Computed values

formula & space group & system & method & remark & result & measured \\
\hline
InBa2SbSe5 & Cmc2_1, #36 & using the r2SCAN-rVV10 relaxed structure & DFT-HSE06 & - & calculated Eg 1.47 eV & band gap = 1.92 eV (powder) \\
cristobalite-type BPO4 & I-4 & - & SCAN & - & calculated smallest direct band-gap energy Eg,dir 8.43 eV & - \\
Cs2HgSn3S8 & P212121 & - & DFT-PBEsol & - & formation energy per atom -0.62 eV/atom & - \\
ZnErCsTe3 & Cmcm, #63 & - & r2SCAN0 & - & volume 36.3 Å3/atom & volume = 35.01 Å³/atom (153 K, diffraction) \\
α-BeCl2 & Ibam & - & MACE-MPA-0 (a learned potential that was trained on PBE), at its own relaxed structure and not DFT's & - & volume 28.9 Å3/atom & volume = 22.58 Å³/atom (diffraction) \\
HgTe & F-43m & - & MS2 & - & a-axis length 6.498 angstrom & a = 6.44 Å (sphalerite) \\
spinel ZnGa2O4 & Fd-3m & - & DFT-r2SCAN & - & maximum Gamma-point phonon wavenumber with the LO-TO correction 709 cm-1 & - \\
indium monotelluride (InTe) & Fm-3m, #225 & - & r2SCAN+rVV10 & - & transverse optical phonon frequency at the Γ point 88.3 cm-1 & - \\
tetragonal silver thiogallate & - & - & r2SCAN0 & - & volume 21.4 Å3/atom & volume = 21.30 Å³/atom (diffraction) \\
Rb2In2Te6O16 & P-1, #2 & - & DFT-PBEsol & - & volume 17.3 Å3/atom & volume = 17.27 Å³/atom (298 K, diffraction) \\
sanmartinite (zinc tungstate) & - & - & BEEF-vdW & - & single-crystal elastic constant C33 257 GPa; single-crystal elastic constant C44 48.2 GPa; single-crystal elastic constant C66 9.8 GPa & - \\
manganese bismuth telluride (Bi2MnTe4) & R-3m, #166 & - & BEEF-vdW & - & G_iso 12.1 GPa; polycrystalline Young's modulus E 29.7 GPa; ν_iso 0.226; single-crystal elastic constant C11 52.8 GPa; single-crystal elastic constant C12 17.6 GPa; single-crystal elastic constant C13 9.0 GPa & - \\
CuSe3Br & Pmna, #53 & - & PBE0 & - & a-axis length 14.351 angstrom; cell length b 4.920 angstrom; lattice parameter c 7.603 angstrom & a = 14.363, b = 4.488, c = 7.696 Å (diffraction, on the paper's own axes) \\
scheelite-type barium tungstate & - & - & r2SCAN+rVV10 & the highest polar mode's & transverse optical phonon frequency at the Γ point 814 cm-1 & - \\
uranium diarsenide (UAs2) & P4/nmm, #129 & - & DFT-r2SCAN & - & a-axis length 3.982 angstrom; lattice parameter c 8.254 angstrom & a = 3.954, c = 8.116 Å (Cu2Sb type (C38), X-ray powder diffraction) \\
Cu4O3 & I4_1/amd, #141 & - & revTPSS & - & spin magnetic moment of Cu 0.49 Bohr magnetons & ordered moment = 0.46 μB (for Cu, on Cu²⁺, the only magnetic site, by neutron diffraction, on a natural single crystal) \\
CaMn2O4 & Pbcm & - & MS2 & - & formation energy per atom -2.33 eV/atom & - \\
lanthanum calcium oxyborate (Ca4LaO(BO3)3) & Cm, #8 & - & HSE06+D3 & - & formation energy per atom -3.16 eV/atom & - \\
zinc-blende beryllium telluride & - & - & DFT-HSE06 & - & a-axis length 5.629 angstrom & a = 5.61 Å (sphalerite) \\
B1 cesium fluoride & - & - & HSE06+D3 & - & optical permittivity ε_opt 2.26 & electronic permittivity = 2.16 (293 K) \\
GaV4S8 & F-43m & - & revPBE+D3 & - & spin magnetic moment of V 0.58 Bohr magnetons & GaV4S8 (rhombohedral lacunar spinel, R3m): ordered moment = 0.22 μB (for V, 1.5 K, powder neutron diffraction) \\
cotunnite (lead(II) chloride) & Pnma, #62 & - & B3LYP & - & formation energy per atom -1.30 eV/atom & formation enthalpy = -359 kJ/mol (standard enthalpy quoted from a thermochemical table) \\
alpha-samarium & R-3m, #166 & - & vdW-DF-cx & 4f moments left out & magnetic moment 0.00 μB per atom & - \\
lanthanum oxybromide (LaOBr) & P4/nmm, #129 & geometry: r2SCAN & DFT-HSE06 & - & calculated Eg 5.29 eV & optical gap = 5.35 eV (powder, diffuse reflectance edge) \\